[r2SCAN+rVV10] Na₂H₆PtO₆ in P3̄ (remark: doubtful: it includes the strain energy of another functional's geometry): formation energy per atom = -1.24 eV atom⁻¹
[DFT-r2SCAN] Ta₃VPd₄ in I4mm: formation energy per atom = -0.31 eV atom⁻¹
[PET-MAD-S 1.6 (machine-learned potential)] Ta₃CSe₃ in R3̄, freestanding sheet, 1 layer (remark: doubtful: it includes the strain energy of another functional's geometry): formation energy per atom = -0.79 eV atom⁻¹
[DFT-HSE06] Ba₂ZnSi₂O₇ in C2/c: formation energy per atom = -2.87 eV atom⁻¹
[DFT-PBEsol] BaSrCa2Te8 in P422: formation energy per atom = -1.10 eV atom⁻¹
[BLYP] Sc2PdZn6 in C2/m (remark: doubtful: it includes the strain energy of another functional's geometry): formation energy per atom = -0.31 eV atom⁻¹
[DFT-r2SCAN] SrIrZnSn in R3m: formation energy per atom = -0.46 eV atom⁻¹
[DFT-PBEsol] Ta₃VIr₂Co₄ in Amm2: formation energy per atom = -0.35 eV atom⁻¹
[vdW-DF-C09] LiC2HO2 in P-1 (remark: doubtful: it includes the strain energy of another functional's geometry): formation energy per atom = -1.04 eV atom⁻¹
[DFT-PBEsol] Ni₅SnAs₂ in Immm: formation energy per atom = -0.30 eV atom⁻¹
[DFT-PBEsol] InGaAl₂P₂As₂ in Cm: formation energy per atom = -0.36 eV atom⁻¹
[DFT-r2SCAN] MgNi₂Pd₂Ag₄ in Immm (remark: doubtful: a missing or small moment may come from starting with too little spin, or none): formation energy per atom = 0.00 eV atom⁻¹
[SCAN+rVV10] Zr3Ti2C4N in Imm2 (remark: doubtful: it includes the strain energy of another functional's geometry): formation energy per atom = -1.20 eV atom⁻¹
[DFT (LDA)] YNi2Zn4 in I4/mmm (remark: doubtful: it includes the strain energy of another functional's geometry): formation energy per atom = -0.31 eV atom⁻¹
[DFT-HSE06] sodium hydrogen difluoride (NaHF₂) in Pnnm: formation energy per atom = -2.34 eV atom⁻¹ [measured: NaHF2 (R-3m): formation enthalpy = -920.5 kJ/mol (298.15 K, evaluated thermochemical table)]
[DFT-r2SCAN] Sc4CSeS2 in I4/mmm: formation energy per atom = -1.74 eV atom⁻¹